Simulation summary

Formula  Symmetry  Theory  Remark  Result  observed
zinc blende GaN  F4̄3m, #216  PBEsol  -  VRH shear modulus G 106.4 GPa; VRH-averaged elastic modulus E 268.5 GPa; second-order elastic constant C11 270.2 GPa; second-order elastic constant C12 146.9 GPa; second-order elastic constant C44 153.3 GPa; ω_max(Γ) of the simulation cell 667.8 1/cm  C11 = 285 GPa (4.7 K, picosecond acoustics); GaN (F-43m): Young's modulus = 293 GPa (film, Berkovich nanoindentation), C12 = 149 GPa (film, 515 nm, 295 K, surface Brillouin scattering), C44 = 157.7 GPa (film, 515 nm, 295 K, surface Brillouin scattering); GaN (P63mc): shear modulus = 118 GPa
SrBaRbO₆Br  R3m, #160  PBEsol  -  VRH shear modulus G 27.73 GPa; VRH-averaged elastic modulus E 71.00 GPa; Hill-averaged Poisson ratio 0.280; polycrystalline longitudinal elastic wave velocity v_l 4.356 km/s; transverse acoustic velocity v_T in polycrystalline form 2.407 km/s; Debye temperature Θ_D from the average sound velocity 311.3 K  -
TeAsBr  P3m1, #156  BEEF-vdW  -  VRH shear modulus G 9.67 GPa; VRH-averaged elastic modulus E 23.33 GPa; second-order elastic constant C11 58.14 GPa; second-order elastic constant C12 13.05 GPa; second-order elastic constant C13 3.71 GPa  -
Mg3Te2S  Cm  rVV10  -  VRH shear modulus G 8.23 GPa; VRH-averaged elastic modulus E 22.00 GPa; ω_max(Γ) of the simulation cell 319.7 1/cm; mixing enthalpy with respect to R3̄m MgTe and R3̄m MgS 32.22 meV per atom; Hill-averaged Poisson ratio 0.337  -
GaIn₂Cd₃As₃S₃  Cm, #8  MACE-MPA-0 (machine-learned potential)  -  VRH shear modulus G 20.40 GPa; VRH-averaged elastic modulus E 54.30 GPa; Hill-averaged Poisson ratio 0.331; polycrystalline longitudinal elastic wave velocity v_l 4.064 km/s; transverse acoustic velocity v_T in polycrystalline form 2.042 km/s; Debye temperature Θ_D from the average sound velocity 227.0 K  -
Sn3S5Se  P31m  PET-OMAD-S+D3(BJ) (machine-learned potential)  -  VRH shear modulus G 25.23 GPa; VRH-averaged elastic modulus E 63.59 GPa; second-order elastic constant C11 126.7 GPa; second-order elastic constant C12 40.41 GPa; second-order elastic constant C13 23.72 GPa; second-order elastic constant C33 39.72 GPa  -
GaInSb₂  P3m1, #156  PBEsol  -  VRH shear modulus G 23.33 GPa; VRH-averaged elastic modulus E 59.91 GPa; second-order elastic constant C11 81.76 GPa; second-order elastic constant C12 29.18 GPa; second-order elastic constant C13 26.29 GPa; second-order elastic constant C33 88.71 GPa  -
WCdCa₂O₆  R3, #146  PET-OMat-S (machine-learned potential)  -  VRH shear modulus G 40.41 GPa; VRH-averaged elastic modulus E 107.6 GPa; second-order elastic constant C11 195.6 GPa; second-order elastic constant C12 103.6 GPa; second-order elastic constant C13 66.63 GPa; second-order elastic constant C33 129.2 GPa  -
In₂AsSb  Pmm2, #25  r2SCAN  -  VRH shear modulus G 25.07 GPa; VRH-averaged elastic modulus E 64.32 GPa; Hill-averaged Poisson ratio 0.283; hardness (Vickers, empirical estimate) 3.785 GPa; polycrystalline longitudinal elastic wave velocity v_l 3.856 km/s; transverse acoustic velocity v_T in polycrystalline form 2.121 km/s  -
Nb₂Zr₂CO₃  Cmmm, #65  MACE-MPA-0 (machine-learned potential)  doubtful: it relaxed to a cell whose proportions differ from the given one's by over 8%  VRH shear modulus G 53.06 GPa; VRH-averaged elastic modulus E 146.8 GPa; Hill-averaged Poisson ratio 0.383; polycrystalline longitudinal elastic wave velocity v_l 6.151 km/s; transverse acoustic velocity v_T in polycrystalline form 2.679 km/s; Debye temperature Θ_D from the average sound velocity 393.2 K  -
Ni₂Y₃O₆  I4/mmm, #139  MACE-MPA-0 (machine-learned potential)  -  VRH shear modulus G 42.74 GPa; VRH-averaged elastic modulus E 115.5 GPa; second-order elastic constant C11 264.3 GPa; second-order elastic constant C12 135.6 GPa; second-order elastic constant C13 43.70 GPa; second-order elastic constant C33 217.0 GPa  -
Ta₂BaO₆  Pbam, #55  PET-OMat-S+D3(BJ) (machine-learned potential)  -  VRH shear modulus G 67.39 GPa; VRH-averaged elastic modulus E 172.2 GPa; Hill-averaged Poisson ratio 0.278; polycrystalline longitudinal elastic wave velocity v_l 5.291 km/s; transverse acoustic velocity v_T in polycrystalline form 2.936 km/s; Debye temperature Θ_D from the average sound velocity 403.5 K  -